Computed values

MnFeGe (P-3m1, trigonal) by r²SCAN => E_f -0.06 eV per atom
wollastonite (CaSiO3) (P-1) by r²SCAN => E_f -3.28 eV per atom [experiment: formation enthalpy = -1630 kJ/mol (wollastonite, 298 K, derived from reaction equilibria, phase equilibrium experiments)]
PdAg4Au4 (I4/mmm) by r²SCAN => E_f -0.09 eV per atom
C14H7O3N2Cl2F (P-1, triclinic) by r2SCAN+D4 => E_f -0.21 eV per atom
Ca2CoGa4Ge2 (I4/mmm, tetragonal) by r²SCAN => E_f -0.45 eV per atom
wurtzite aluminum nitride by r2SCAN+rVV10 => E_f -1.68 eV per atom [experiment: formation enthalpy = -318 kJ/mol (298 K, Kubaschewski thermochemical tables)]
MgAuSb (F-43m, cubic) by r²SCAN => E_f -0.48 eV per atom
Au2RhIn (P4/mmm, tetragonal) by r²SCAN => E_f -0.15 eV per atom
Zr3TiFe8 (R3m, rhombohedral) by r²SCAN => E_f -0.20 eV per atom
CaGa2Ge2 (P-3m1, trigonal) by r²SCAN => E_f -0.38 eV per atom
Hf3Si2 (P4/mbm), no spin by r²SCAN => E_f -0.84 eV per atom
Bi2(SeO3)2(SeO4) (C2/c) by HSE06 => E_f -0.91 eV per atom
Mn3Ir (P63/mmc, hexagonal) by r²SCAN => E_f -0.34 eV per atom
TlAuS2 (P4/mbm, tetragonal) by HSE06 => E_f -0.18 eV per atom
CrVS3 (P-1) by r²SCAN => E_f -1.10 eV per atom
Ti3Ta2B6 (Cmmm) by r²SCAN => E_f -0.96 eV per atom
TiCrIr2B2 (P-62m, hexagonal) by r²SCAN => E_f -0.67 eV per atom
Al5Sb3Te3 (Pmm2, orthorhombic) by r²SCAN => E_f -0.39 eV per atom
FeSb2 (Pnnm), no spin by r²SCAN => E_f 0.14 eV per atom [experiment: FeSb2 (Pnnm): formation enthalpy = -15.1 kJ/mol, or -0.0522 eV/atom (298 K)]
In3VO6 (R-3) by r2SCAN+U => E_f -2.05 eV per atom
Fe2Ir3 (R-3m, rhombohedral) by r²SCAN => E_f -0.08 eV per atom
Ca4SnS5 (I4/mmm, tetragonal) by r2SCAN+rVV10 => E_f -2.07 eV per atom
Y3GaTe2 (Immm, orthorhombic) by r²SCAN => E_f -1.32 eV per atom
Th5Ni6 (Cmmm, orthorhombic) by r²SCAN => E_f -0.41 eV per atom